First-principles data

* rhombohedral LaYBi<sub>2</sub> [#166]: PBEsol (remark: without LO-TO splitting) highest-frequency Γ mode without LO–TO splitting 158 1/cm
* RbInSe [Cmcm], +2% uniaxial strain along [010], other dimensions held: r2SCAN (remark: without LO-TO splitting) highest-frequency Γ mode without LO–TO splitting 180 1/cm
* Zr5CN4 [P-6m2]: MACE-MPA-0 (machine-learned potential) (remark: without LO-TO splitting) highest-frequency Γ mode without LO–TO splitting 498 1/cm
* zinc-blende InSb [#216], -1.2% uniaxial strain along [001]: r2SCAN (remark: without LO-TO splitting) highest-frequency Γ mode without LO–TO splitting 175 1/cm [measured: unstrained InSb (zinc blende, F-43m): highest zone-centre phonon = 180 cm⁻¹ (Raman spectroscopy)]
* trigonal TaMo<sub>3</sub>C<sub>2</sub>N<sub>2</sub> [#156]: PET-OMAD-S (machine-learned potential) (remark: without LO-TO splitting) highest-frequency Γ mode without LO–TO splitting 691 1/cm
* rhombohedral YAuTe<sub>2</sub> [#166]: PET-OMat-S (machine-learned potential) (remark: without LO-TO splitting) highest-frequency Γ mode without LO–TO splitting 199 1/cm
* tetragonal Ga<sub>4</sub>PAsSb<sub>2</sub> [#82]: r2SCAN (remark: without LO-TO splitting) highest-frequency Γ mode without LO–TO splitting 341 1/cm
* tetragonal Ta<sub>5</sub>Mo<sub>3</sub> [#123]: EAM (force field) (remark: without LO-TO splitting) highest-frequency Γ mode without LO–TO splitting 206 1/cm
* monoclinic Cs<sub>2</sub>LiAgThO<sub>4</sub> [#8]: PBEsol (remark: without LO-TO splitting) highest-frequency Γ mode without LO–TO splitting 591 1/cm
* rhombohedral KZn₄P₃ [R3̄m, #166]: PET-OMat-S (machine-learned potential) (remark: without LO-TO splitting) highest-frequency Γ mode without LO–TO splitting 310 1/cm
* cubic Cd<sub>3</sub>In [#221]: PET-OMAD-S (machine-learned potential) (remark: without LO-TO splitting) highest-frequency Γ mode without LO–TO splitting 119 1/cm
* rhombohedral GaAlPAs [#160]: r2SCAN (remark: without LO-TO splitting) highest-frequency Γ mode without LO–TO splitting 428 1/cm
* trigonal Cd<sub>2</sub>HgSeTe<sub>2</sub> [#156]: Stillinger-Weber (force field) (remark: without LO-TO splitting) highest-frequency Γ mode without LO–TO splitting 236 1/cm
* tetragonal RbAgS [#129]: PBEsol (remark: without LO-TO splitting) highest-frequency Γ mode without LO–TO splitting 221 1/cm
* tetragonal PdIn<sub>2</sub> [#140], -0.8% biaxial strain in the (100) plane: MACE-MPA-0 (machine-learned potential) (remark: without LO-TO splitting) highest-frequency Γ mode without LO–TO splitting 183 1/cm
* orthorhombic Bi<sub>2</sub>GeO<sub>5</sub> [#36]: r2SCAN (remark: without LO-TO splitting) highest-frequency Γ mode without LO–TO splitting 855 1/cm
* rhombohedral K<sub>3</sub>TeO<sub>3</sub>F<sub>3</sub> [#146]: r²SCAN+D4 (remark: without LO-TO splitting) highest-frequency Γ mode without LO–TO splitting 787 1/cm
* trigonal InAl<sub>3</sub>P<sub>3</sub>Bi [#156]: r2SCAN (remark: without LO-TO splitting) highest-frequency Γ mode without LO–TO splitting 439 1/cm
* Ga4NP2As [Pm]: GFN1-xTB (tight binding) (remark: without LO-TO splitting) highest-frequency Γ mode without LO–TO splitting 375 1/cm
* tetragonal BaGa<sub>3</sub>Mg [#107]: r2SCAN (remark: without LO-TO splitting) highest-frequency Γ mode without LO–TO splitting 249 1/cm
* Cd4Zn3S6Se [R3m], at 4 GPa: HSE06 (remark: without LO-TO splitting) highest-frequency Γ mode without LO–TO splitting 356 1/cm
* orthorhombic AuInSn [#46]: HSE06 (remark: without LO-TO splitting) highest-frequency Γ mode without LO–TO splitting 142 1/cm
* rhombohedral ScAgSe<sub>2</sub> [#160], +3% uniaxial strain along [0001], other dimensions held: PBEsol (remark: without LO-TO splitting) highest-frequency Γ mode without LO–TO splitting 271 1/cm
* cubic YbPdAg<sub>4</sub> [#216], on the lattice of YbPdCu4: PBEsol (remark: without LO-TO splitting) highest-frequency Γ mode without LO–TO splitting 470 1/cm